HSE06@PBE run on Ba4P2FCl in C2/m, +1% biaxial strain in the (010) plane, other dimensions held finished: calculated smallest direct gap = 1.833 eV
GFN1-xTB (tight binding) run on TiO2(B), (001) plane strained biaxially by -3% finished: calculated smallest direct gap = 2.148 eV [measured: unstrained TiO2 (anatase, I41/amd): smallest direct gap 3.5 eV]
HSEsol run on CdSnP2 in P-4m2, at 2 GPa finished: calculated smallest direct gap = 0.642 eV [measured: CdSnP2 (chalcopyrite, I-42d) at ambient pressure: band gap 1.16 eV]
GGA-PBE run on Pb3As2O8 in C2, on the lattice of Pb3V2O8 finished: calculated smallest direct gap = 3.465 eV
r2SCAN+rVV10 run on monoclinic LuScTa2O8 in C2, no. 5, (001) plane strained biaxially by -3% finished: calculated smallest direct gap = 4.286 eV
HSE06@PBE run on monoclinic Mo4SSe6Te in Pm, no. 6, [010] axis strained uniaxially by +3% finished: calculated smallest direct gap = 1.488 eV
GGA-PBEsol run on monoclinic YGa2AlN4 in Pm, no. 6 finished: calculated smallest direct gap = 2.067 eV
HSE06+D4 run on cubic RbBr in Fm-3m, no. 225, keeping the RbI lattice finished: calculated smallest direct gap = 4.873 eV [measured: unstrained RbBr (rocksalt, Fm-3m): band gap 7.4 eV]
GGA-PBEsol run on monoclinic InAl3O6 in Cm, no. 8 finished: calculated smallest direct gap = 3.398 eV
GGA-PBEsol run on tetragonal KScZr2O6 in I-42m, no. 121 finished: calculated smallest direct gap = 3.247 eV
HSE03 run on stannite Cu2HgGeS4, ε_biax = +2.25% in the (001) plane, all other strains zero finished: calculated smallest direct gap = 0.714 eV [measured: unstrained Cu2HgGeS4 (high-temperature orthorhombic, Pmn21): band gap 1.6 eV]
PBE+D3(BJ) run on MgCuP in Pnma, +5.4% shear strain between [001] and [010] (remark: doubtful: the gap is so narrow that the bands may be crossed or inverted) finished: calculated smallest direct gap = 0.508 eV
GGA-PBEsol run on cubic PbSnHfZrO6 in F-43m, no. 216 finished: calculated smallest direct gap = 1.970 eV
HSE06@PBE run on InGa2N3 in P63mc, -1% biaxial strain in the (0001) plane finished: calculated smallest direct gap = 1.496 eV
HSEsol run on GaS, 2D sheet, in-plane strain: +1.2%, biaxial finished: calculated smallest direct gap = 3.069 eV
GW (G0W0 from LDA) run on tetragonal H in I4/mmm, no. 139, [001] axis strained uniaxially by +1.2% finished: calculated smallest direct gap = 15.22 eV [measured: unstrained H2 (solid, P63/mmc): band gap 15.0 eV (solid molecular hydrogen)]
DFT-LDA run on defect pyrochlore TaAgO3 finished: calculated smallest direct gap = 1.347 eV
HSE06@PBE run on WMoSe4 in P-6m2, -3.6% biaxial strain in the (0001) plane, other dimensions held (remark: doubtful: the step to a band edge, which was taken from another method's bands, may not hold here) finished: calculated smallest direct gap = 2.075 eV [measured: unstrained WMoSe4 (alloy, P63/mmc): smallest direct gap 1.6 eV (80 K, reflectance)]
HSE06@PBE run on tetragonal CdAlInTe4 in I-4, no. 82, P = 1 GPa finished: calculated smallest direct gap = 1.812 eV
GGA-PBE run on ferroelectric LiTaO3, ε_biax = +2.4% in the (0001) plane, all other strains zero finished: calculated smallest direct gap = 3.623 eV [measured: unstrained LiTaO3 (R3c): smallest direct gap 4.9 eV (298 K)]
RPBE+D3 run on LiMg6GaO8 in P4/mmm finished: calculated smallest direct gap = 2.963 eV
LDA (VWN) run on PbCl2, 2D sheet, keeping the PbBr2 lattice finished: calculated smallest direct gap = 3.451 eV
GGA-PBEsol run on cubic KLaHfTiO6 in F-43m, no. 216 finished: calculated smallest direct gap = 2.342 eV
HSE06@PBE run on monoclinic SrPSe3 in P21/c, no. 14 finished: calculated smallest direct gap = 3.059 eV
HSE06@PBE run on rhombohedral CdI2 in R-3m, no. 166 finished: calculated smallest direct gap = 2.961 eV [measured: CdI2 (P63mc): smallest direct gap 3.8 eV (at an unstated temperature, by optical reflectivity, on a single crystal)]
HSE06@PBE run on orthorhombic HgZn3Se2Te2 in Pmm2, no. 25, (001) plane strained biaxially by -0.5% finished: calculated smallest direct gap = 1.085 eV
DFT-LDA run on hexagonal AlAs in P63/mmc, no. 194 (remark: doubtful: the gap is so narrow that the bands may be crossed or inverted) finished: calculated smallest direct gap = 0.419 eV [measured: AlAs (F-43m): smallest direct gap 3.0 eV (300 K)]
HSE06@PBE run on Ga2TeSe in P3m1, -0.8% uniaxial strain along [11-20] finished: calculated smallest direct gap = 0.725 eV [measured: GaTe0.5Se0.5 (alloy, monoclinic, C2/m): band gap 1.8 eV (nanostructure, photoluminescence)]
rev-vdW-DF2 run on rhombohedral Cu4SnP10 in R3m, no. 160 finished: calculated smallest direct gap = 0.838 eV
PBE0@PBE run on LaYHf2O7 in Imma, -0.5% biaxial strain in the (100) plane finished: calculated smallest direct gap = 6.244 eV
HSE06 hybrid DFT run on orthorhombic RbYOTe in Pmm2, no. 25, (001) plane strained biaxially by -1.5% finished: calculated smallest direct gap = 0.790 eV
HSE06 hybrid DFT run on rhombohedral Ga7P5As2 in R3m, no. 160, (10-10) plane strained biaxially by +3% finished: calculated smallest direct gap = 1.311 eV